Calculated properties

formula; symmetry; method; remark; result; experimental value
ScMgTi2Al3; P-6m2; r2SCAN meta-GGA; -; "maximum magnetic moment on an individual atom 0.62 μ_B; magnetisation μ_0M 0.00 T; modulus of the electron spin polarization P(E_F) 0.00 %; energy of the lowest non-ferromagnetic order relative to the ferromagnetic state -16.4 meV per magnetic atom"; -
Fe3Se4; Fd-3m; r2SCAN meta-GGA; -; "maximum magnetic moment on an individual atom 3.42 μ_B; magnetisation μ_0M 0.32 T; modulus of the electron spin polarization P(E_F) 87 %; energy of the lowest non-ferromagnetic order relative to the ferromagnetic state -341 meV per magnetic atom"; "Fe3Se4 (monoclinic, NiAs type with ordered vacancies, C2/m): saturation magnetisation = 0.101 T (single crystal, 90 K, torque); Fe3Se4 (monoclinic, pseudo NiAs type, C2/m): ordered moment = 2.27 μB (powder, for Fe, 4.2 K, Fe(2) site, 4(i), neutron diffraction)"
IrNb3Mo2Te8; Cm; r²SCAN+rVV10; -; "maximum magnetic moment on an individual atom 0.56 μ_B; magnetisation μ_0M 0.00 T; modulus of the electron spin polarization P(E_F) 4 %"; -
CuGe7V8O32; Cm; r2SCAN meta-GGA; -; "maximum magnetic moment on an individual atom 0.81 μ_B; magnetisation μ_0M 0.00 T; energy of the lowest non-ferromagnetic order relative to the ferromagnetic state -14 meV per magnetic atom"; -
TlNi2S2; I4/mmm; r2SCAN meta-GGA; -; "maximum magnetic moment on an individual atom 0.57 μ_B; magnetisation μ_0M 0.00 T; modulus of the electron spin polarization P(E_F) 0.00 %; energy of the lowest non-ferromagnetic order relative to the ferromagnetic state -9 meV per magnetic atom"; -
MnCoNiGa; P4/nmm; r2SCAN meta-GGA; -; "maximum magnetic moment on an individual atom 3.35 μ_B; magnetisation μ_0M 1.24 T; modulus of the electron spin polarization P(E_F) 52 %; energy of the lowest non-ferromagnetic order relative to the ferromagnetic state 57 meV per magnetic atom"; MnCoNiGa (F-43m): saturation moment per atom = 1.117 μB (5 K, SQUID magnetometry)
Gd8RuTa7O32; C2; r2SCAN meta-GGA; the magnetic order is undecided; "maximum magnetic moment on an individual atom 6.87 μ_B; magnetisation μ_0M 0.06 T; energy of the lowest non-ferromagnetic order relative to the ferromagnetic state -2 meV per magnetic atom"; -
Ti15Sn4OsO40; P-1; r²SCANh; the magnetic order is undecided; "maximum magnetic moment on an individual atom 0.98 μ_B; magnetisation μ_0M 0.04 T"; -
Mn2Ni3Ga; Immm; r2SCAN meta-GGA; -; "maximum magnetic moment on an individual atom 3.76 μ_B; magnetisation μ_0M 1.53 T; modulus of the electron spin polarization P(E_F) 51 %; energy of the lowest non-ferromagnetic order relative to the ferromagnetic state 23.3 meV per magnetic atom"; -
Sc2MnRh; Fm-3m; r2SCAN meta-GGA; -; "maximum magnetic moment on an individual atom 4.04 μ_B; magnetisation μ_0M 0.65 T; modulus of the electron spin polarization P(E_F) 2 %; energy of the lowest non-ferromagnetic order relative to the ferromagnetic state 17 meV per magnetic atom"; -
Na4AgCl6; Cc; r²SCAN+rVV10; -; "maximum magnetic moment on an individual atom 0.40 μ_B; magnetisation μ_0M 0.00 T; energy of the lowest non-ferromagnetic order relative to the ferromagnetic state -2 meV per magnetic atom"; -
Hf2Zr4Ru5Pt2; P4/m; r2SCAN meta-GGA; the magnetic order is undecided; "maximum magnetic moment on an individual atom 1.11 μ_B; magnetisation μ_0M 0.00 T; modulus of the electron spin polarization P(E_F) 0.00 %; energy of the lowest non-ferromagnetic order relative to the ferromagnetic state -1 meV per magnetic atom"; -
Ce2ThCmO8; P4/mmm; r2SCAN meta-GGA; -; "maximum magnetic moment on an individual atom 5.85 μ_B; magnetisation μ_0M 0.00 T; energy of the lowest non-ferromagnetic order relative to the ferromagnetic state -6 meV per magnetic atom"; -
Ba8MgSc3Nb4O24; Pm-3m; r2SCAN meta-GGA; the magnetic order is undecided; "maximum magnetic moment on an individual atom 0.06 μ_B; magnetisation μ_0M 0.02 T; modulus of the electron spin polarization P(E_F) 52 %"; -
Mn4FeB5; Pnma; r2SCAN meta-GGA; -; "maximum magnetic moment on an individual atom 2.23 μ_B; magnetisation μ_0M 1.44 T; modulus of the electron spin polarization P(E_F) 13 %; energy of the lowest non-ferromagnetic order relative to the ferromagnetic state 75 meV per magnetic atom"; -
LaBiMnO6; P-31c; r2SCAN meta-GGA; -; "maximum magnetic moment on an individual atom 2.49 μ_B; magnetisation μ_0M 0.00 T; energy of the lowest non-ferromagnetic order relative to the ferromagnetic state -9 meV per magnetic atom"; -
CsCo20As6; Cmmm; r2SCAN meta-GGA; the magnetic order is undecided; "maximum magnetic moment on an individual atom 2.00 μ_B; magnetisation μ_0M 0.85 T; modulus of the electron spin polarization P(E_F) 35 %; energy of the lowest non-ferromagnetic order relative to the ferromagnetic state 0.0 meV per magnetic atom"; -
ScZr2V3N3; P4/nmm; r2SCAN meta-GGA; -; "maximum magnetic moment on an individual atom 1.28 μ_B; magnetisation μ_0M 0.00 T; modulus of the electron spin polarization P(E_F) 0.00 %"; -
Sr7BeMn16F48; Cm; HSE06 hybrid DFT; the magnetic order is undecided; "maximum magnetic moment on an individual atom 4.25 μ_B; magnetisation μ_0M 0.00 T; energy of the lowest non-ferromagnetic order relative to the ferromagnetic state -2 meV per magnetic atom"; -
Rh2FeAl; Fm-3m; r2SCAN meta-GGA; -; "maximum magnetic moment on an individual atom 3.44 μ_B; magnetisation μ_0M 0.99 T; modulus of the electron spin polarization P(E_F) 77 %; energy of the lowest non-ferromagnetic order relative to the ferromagnetic state 117 meV per magnetic atom"; -
CaMnAlO4; Pnma; r²SCAN+U; -; "maximum magnetic moment on an individual atom 3.34 μ_B; magnetisation μ_0M 0.00 T; energy of the lowest non-ferromagnetic order relative to the ferromagnetic state -38 meV per magnetic atom"; -
Cs2TlUCl6; P21/c; r²SCAN+rVV10; the magnetic order is undecided; "maximum magnetic moment on an individual atom 2.69 μ_B; magnetisation μ_0M 0.10 T; energy of the lowest non-ferromagnetic order relative to the ferromagnetic state 0.0 meV per magnetic atom"; -
Sr6CuNi4O15; C2; r2SCAN meta-GGA; -; "maximum magnetic moment on an individual atom 0.61 μ_B; magnetisation μ_0M 0.00 T; energy of the lowest non-ferromagnetic order relative to the ferromagnetic state -3 meV per magnetic atom"; -
KCu7Mn4Ge4Se16; P1; HSE06 hybrid DFT; -; "maximum magnetic moment on an individual atom 4.43 μ_B; magnetisation μ_0M 0.00 T"; -
GdZn15GaGe15As24P8; P1; r2SCAN meta-GGA; the magnetic order is undecided; "maximum magnetic moment on an individual atom 6.98 μ_B; magnetisation μ_0M 0.06 T; energy of the lowest non-ferromagnetic order relative to the ferromagnetic state 0.0 meV per magnetic atom"; -
La2Mn3O9; P-3c1; r2SCAN meta-GGA; -; "maximum magnetic moment on an individual atom 2.39 μ_B; magnetisation μ_0M 0.00 T; energy of the lowest non-ferromagnetic order relative to the ferromagnetic state -74 meV per magnetic atom"; -
Ba6CaNi2W3O18; P-3m1; r²SCAN+U; -; "maximum magnetic moment on an individual atom 1.74 μ_B; magnetisation μ_0M 0.00 T; energy of the lowest non-ferromagnetic order relative to the ferromagnetic state -5 meV per magnetic atom"; -
Cs2Rb6H3O; R-3m; r²SCAN+rVV10; -; "maximum magnetic moment on an individual atom 0.02 μ_B; magnetisation μ_0M 0.02 T; modulus of the electron spin polarization P(E_F) 6 %"; -
YCoC; P42/mmc; r2SCAN meta-GGA; -; "maximum magnetic moment on an individual atom 1.38 μ_B; magnetisation μ_0M 0.00 T; modulus of the electron spin polarization P(E_F) 0.00 %; energy of the lowest non-ferromagnetic order relative to the ferromagnetic state -67 meV per magnetic atom"; -
Fe4Ga2B; I4/mcm; r2SCAN meta-GGA; -; "maximum magnetic moment on an individual atom 2.51 μ_B; magnetisation μ_0M 1.37 T; modulus of the electron spin polarization P(E_F) 31 %; energy of the lowest non-ferromagnetic order relative to the ferromagnetic state 15 meV per magnetic atom"; -
Nb20Co3Pt6Al; Pm; r2SCAN meta-GGA; the magnetic order is undecided; "maximum magnetic moment on an individual atom 1.47 μ_B; magnetisation μ_0M 0.08 T; modulus of the electron spin polarization P(E_F) 6 %; energy of the lowest non-ferromagnetic order relative to the ferromagnetic state 1 meV per magnetic atom"; -
FeGe16Si6O44(PO4); P1; r2SCAN meta-GGA; the magnetic order is undecided; "maximum magnetic moment on an individual atom 3.73 μ_B; magnetisation μ_0M 0.06 T; energy of the lowest non-ferromagnetic order relative to the ferromagnetic state 0.0 meV per magnetic atom"; -